{"formula": "BaZnO₂", "sg": "P3₁21, No. 152", "xc": "MS-PBEl", "calculated smallest direct gap [eV]": 2.747}
{"formula": "MgGaF₅", "sg": "P1̄, No. 2", "xc": "AM05", "calculated smallest direct gap [eV]": 4.386}
{"formula": "CSe₂", "sg": "P4₂/mnm, No. 136", "xc": "rMS-RPBEl", "calculated smallest direct gap [eV]": 2.638}
{"formula": "BaSrBi4O12", "sg": "C2/m", "case": "+0.8% biaxial strain in the (001) plane", "xc": "r²SCAN", "calculated smallest direct gap [eV]": 1.863}
{"formula": "Rb₂MgCdF₆", "sg": "Fm3̄m, No. 225", "case": "+2% isotropic strain within the (001) plane", "xc": "r²SCANh", "calculated smallest direct gap [eV]": 6.783}
{"formula": "cubic Hf₃N₄", "sg": "I4̄3d, No. 220", "case": "uniaxial strain ∥ [111]: +1.2%", "experiment": "unstrained Hf3N4 (I-43d): band gap = 1.8 eV (at an unstated temperature, by x-ray absorption and emission)", "xc": "HISS", "calculated smallest direct gap [eV]": 2.444, "hole mass (harmonic mean over directions) [m_e]": 0.493, "energy relative to the unstrained cell [meV/atom]": 1.416, "uniaxial stress, positive in tension [GPa]": 3.462}
{"formula": "BaHfAsPO₈", "sg": "Cm, No. 8", "xc": "vdW-DF3-opt2", "calculated smallest direct gap [eV]": 4.664}
{"formula": "PtZnPb₂O₆", "sg": "R3, No. 146", "xc": "HSE", "calculated smallest direct gap [eV]": 1.596}
{"formula": "C₁₈H₁₄O₂Se₂", "sg": "P1̄, No. 2", "case": "under 2 GPa", "xc": "HSE06+D3(BJ)", "calculated smallest direct gap [eV]": 1.357}
{"formula": "Pb3Zn2S2Te3", "sg": "Imm2", "xc": "HSE", "calculated smallest direct gap [eV]": 1.020}
{"formula": "CaSn₂Te₃", "sg": "Immm, No. 71", "xc": "DD-RSH-CAM", "calculated smallest direct gap [eV]": 0.862}
{"formula": "Cs₂UO₂Br₄", "sg": "C2/m, No. 12", "xc": "TPSSh", "calculated smallest direct gap [eV]": 2.833}